Calculated properties

crystal, symmetry, system, measured, functional, remark, volume [Å³/atom]
rock-salt BaS, Fm-3m, -, volume = 32.58 Å³/atom (diffraction), PBE, -, 33.4
antifluorite Li₂S, -, biaxially strained by -1.5% in the (110) plane, unstrained Li2S (Fm-3m): volume = 15.62 Å³/atom (diffraction), PBEsol, doubtful, 14.7
Zn2STe, P-4m2, +1.5% biaxial strain in the (001) plane, -, MACE-MPA-0 (machine-learned potential), -, 25.2
BaCd, Pm-3m, -, -, PBEsol, -, 35.7
hexagonal ScC₂, P6/mmm, -, -, PBEsol, -, 8.2
rock-salt MgS, -, -, volume = 17.61 Å³/atom (diffraction), PET-OMAD-S (machine-learned potential), -, 17.4
bcc K, -, -, volume = 75.62 Å³/atom (diffraction), PBEsol, -, 71.0
cubic Si₇Ge, P-43m, -, -, PBEsol, -, 20.3
cubic BN, F-43m, -, volume = 5.91 Å³/atom (diffraction), revTPSS, -, 5.9
hexagonal close-packed Re, -, -, volume = 14.71 Å³/atom (diffraction), LAK, -, 15.0
hexagonal diamond Si, P63/mmc, -, "Si (Fd-3m): volume = 20.02 Å³/atom (298 K, diffraction)", PBEsol, -, 20.1
HfNiSi, F-43m, -, -, PBEsol, -, 15.6
cubic AuIn₂, Fm-3m, -, volume = 22.91 Å³/atom (diffraction), PBE+D3, -, 23.9
Zr2TaWN2, P4mm, -, -, r2SCAN, -, 14.8
tetragonal MgZn₂O₃, I4/mmm, -1.5% [001] uniaxial strain, -, MS2, -, 9.6
tetragonal Li₂CaSiO₄, I-42m, -, volume = 10.33 Å³/atom (diffraction), RPBE, -, 11.0
rhombohedral HgZnSTe, R3m, -, -, r2SCAN, -, 27.2
NaCl-type LaP, -, -0.75% [001] uniaxial strain, unstrained LaP (Fm-3m): volume = 27.18 Å³/atom (diffraction), PBE+D3, -, 26.9
trigonal TiTaC, P3m1, -, -, PBEsol, -, 13.1
trigonal LiTiO₂, P-3m1, -, -, PBEsol, -, 9.0
wurtzite InN, -, pressurized to 4.5 GPa, InN (P63mc) at ambient pressure: volume = 15.39 Å³/atom (diffraction), PBE, -, 15.9
hcp Sc, P6₃/mmc, -, volume = 25.00 Å³/atom (diffraction), PET-OMAD-S (machine-learned potential), -, 23.6
rock-salt CaSe, -, pressurized to 4 GPa, -, LDA, -, 23.0
TaNb3, Fm-3m, -, -, PBE, -, 18.1
3C-SiC, -, -1% [110] uniaxial strain, unstrained SiC (F-43m): volume = 10.35 Å³/atom (diffraction), Vashishta (force field), -, 10.3
hcp Lu, -, pressurized to 4 GPa, Lu (P63/mmc) at ambient pressure: volume = 29.50 Å³/atom (diffraction), PBE, -, 27.1
fcc Ag, -, biaxially strained by -0.75% in the (001) plane, unstrained Ag (Fm-3m): volume = 17.06 Å³/atom (diffraction), EAM (force field), -, 17.0
luzonite-type InGa3P4, P-43m, -, -, LDA, -, 20.8
δ′-NbN, -, biaxially strained by +1.2% in the (0001) plane, unstrained NbN (P63/mmc): volume = 10.55 Å³/atom (diffraction), PET-MAD-S 1.6 (machine-learned potential), -, 10.9
rhombohedral AlGaN₂, R-3m, -, -, optB86b-vdW, -, 8.9
zinc-blende ZnSe, F-43m, biaxially strained by -2% in the (001) plane, unstrained ZnSe (F-43m): volume = 22.55 Å³/atom (diffraction), PBE, -, 23.2
cubic Co₂P, Fm-3m, -, Co2P (Pnma): volume = 10.92 Å³/atom (diffraction), r2SCAN, -, 11.1